Calculated properties

Q: What does DFT-PBE give for CaOsS3 in Pm-3m, #221?
A: The net magnetization is 0.3 μB per atom.

Q: What does DFT-PBE give for BaCaMn2Bi4 in P4mm (+2% biaxial strain in the (100) plane) (remark: not the ground state)?
A: The net magnetization is 1.0 μB per atom.

Q: What does PBE+U give for Hg4MnB2O6 in Pnnm, #58?
A: The net magnetization is 0.4 μB per atom.

Task: estimate the DFT-PBE result for FeCo2NiB4 in Pm, #6.
Answer: net magnetization 0.0 μB per atom

Q: What does WC give for Nb3VO8 in C2/m, #12?
A: The net magnetization is 0.2 μB per atom.

Task: estimate the PBE+U result for SrAgCrF7 in C2, #5.
Answer: net magnetization 0.3 μB per atom

Task: estimate the SCAN result for cobalt chromite in F-43m, #216.
Answer: net magnetization 0.9 μB per atom
When CoCr2O4 (Fd-3m) is measured, the net moment is 0.0114 μB/atom (the net moment of a conical spiral, on a single crystal).

Q: What does DFT-HSE06 give for a two-dimensional (2D) nanosheet of VSSe (+0.5% biaxial strain in its plane)?
A: The net magnetization is 0.3 μB per atom.

Task: estimate the DFT-PBE result for HfCoAl in Amm2.
Answer: net magnetization 0.0 μB per atom

Task: estimate the rev-vdW-DF2 result for Mn4Ga3Al in Pmmm, #47.
Answer: net magnetization 1.2 μB per atom

Task: estimate the WC result for CoPd in P4/mmm.
Answer: net magnetization 1.1 μB per atom
When CoPd (Fm-3m) is measured, the saturation moment per atom is 1.16 μB (extrapolated to 0 K and infinite field, magnetic induction).

Q: What does DFT-r2SCAN give for Ca3Mn2O6 in R-3c, #167?
A: The net magnetization is 0.2 μB per atom.

Task: estimate the vdW-DF-C09 result for Fe7CoPdNi5 in P4mm.
Answer: net magnetization 1.6 μB per atom

Task: estimate the optB88-vdW result for WReS4 in P-6m2, #187 (at 3 GPa).
Answer: net magnetization 0.0 μB per atom

Q: What does rev-vdW-DF2 give for FeZnTe2 in P-4m2, #115 (+3.6% biaxial strain in the (001) plane)?
A: The net magnetization is 0.0 μB per atom.

Q: What does AM05 give for Mg2MnZnO4 in P4mm, #99 (remark: not the ground state)?
A: The net magnetization is 0.6 μB per atom.

Q: What does DFT-PBEsol give for Cr4AlSnC2 in P-6m2?
A: The net magnetization is 0.1 μB per atom.

Q: What does DFT-r2SCAN give for MnCo6Pt in P4/mmm (remark: doubtful)?
A: The net magnetization is 0.4 μB per atom.

Q: What does rVV10 give for TlFeO3 in R-3c (spins ferromagnetic)?
A: The net magnetization is 0.6 μB per atom.

Q: What does DFT (LDA) give for a sheet of VSn2PtS8 (-1.6% biaxial strain in its plane)?
A: The net magnetization is 0.1 μB per atom.

Q: What does DFT-r2SCAN give for CoNi5O8 in F-43m, #216?
A: The net magnetization is 0.1 μB per atom.

Q: What does DFT-PBE give for CoPtCu in P3m1 (+1.6% biaxial strain in the (0001) plane, other dimensions held)?
A: The net magnetization is 0.6 μB per atom.

Task: estimate the DFT-r2SCAN result for AgMnNiF6 in P42nm, #102.
Answer: net magnetization 0.7 μB per atom

Q: What does DFT-PBEsol give for CuCo in P-3m1, #164?
A: The net magnetization is 0.0 μB per atom.

Task: estimate the DFT-PBEsol result for B2 CoFe in Pm-3m, #221.
Answer: net magnetization 2.2 μB per atom
Experiment gives it a saturation moment per atom of 2.42 μB (ordered alloy).

Q: What does RPBE give for Cu2MnSnTe4 in I-42m, #121?
A: The net magnetization is 0.6 μB per atom.

Q: What does DFT (LDA) give for nickel oxide in Fm-3m, #225 (remark: not the ground state; doubtful: the cell isn't fully relaxed)?
A: The net magnetization is 0.4 μB per atom.

Task: estimate the DFT-r2SCAN result for Na2VF6 in P42/mnm, #136.
Answer: net magnetization 0.1 μB per atom

Task: estimate the DFT-r2SCAN result for Co2NCl in P3m1, #156 (on the lattice of Co2NBr).
Answer: net magnetization 1.0 μB per atom

Q: What does r2SCAN+rVV10 give for tetragonal strontium nickel molybdate (+3% uniaxial strain along [100])?
A: The net magnetization is 0.2 μB per atom.

Q: What does PBE+U give for GdCo2Al9 in P6/mmm, #191?
A: The net magnetization is 0.6 μB per atom.

Task: estimate the DFT-PBEsol result for CaLa2CrO6 in R-3.
Answer: net magnetization 0.2 μB per atom